Calculated properties

CdBe2SSe2 (#36), in the Be2ZnSSe2 lattice | vdW-DF-cx | calculated band gap: 2.8 eV
B2 AlMo | RPA@r2SCAN | ΔH_f: 0.1 eV/atom
CuPdRhZr (#47), in the ZrRhPdAu lattice | r2SCAN meta-GGA (remark: without LO-TO splitting) | highest-frequency Γ mode without LO–TO splitting: 178 1/cm
Ga3PAs2 (P3m1), +1% uniaxial strain along [0001] | TASK | calculated band gap: 1.9 eV
CsKSe (P42/mmc) | RS-DDH | calculated band gap: 3.2 eV
Ti2PtAu (P4/mmm), on the lattice of Ti2PtPd | LDA (VWN) | mean density of states in a window of roughly ±0.2 eV centred on E_F: 1.107 states/eV per atom | Fermi velocity averaged over the Fermi surface: 3.923 10⁵ m/s | maximum site-projected spin moment: 0.000 Bohr magnetons
rhombohedral KNbO3 (R3m) | PET-MAD-S 1.6 (machine-learned potential) | volume: 13 Å^3/atom [measured: KNbO3 (P4mm): volume = 12.98 Å³/atom (diffraction)]
ordered Ga0.25Al0.75P0.25As0.75 (#6) | HSE06 hybrid DFT | calculated band gap: 2.0 eV
SnZrSr2O6 (#6) | r2SCANh | volume: 18 Å^3/atom
chalcopyrite AlAgS2 (#122) | B1WC | volume: 21 Å^3/atom [measured: volume = 20.80 Å³/atom (diffraction)]
AcLiPH (#129) | SevenNet-0 (machine-learned potential) | G_VRH: 29.54 GPa | polycrystalline Young's modulus (Hill): 76.05 GPa | C11: 110.7 GPa | C12: 29.02 GPa | C13: 49.79 GPa | C33: 65.56 GPa
Zn2Hg2BeSe5 (#119), ε_[100] = -2.4%, uniaxial | HSE06 hybrid DFT | volume: 24 Å^3/atom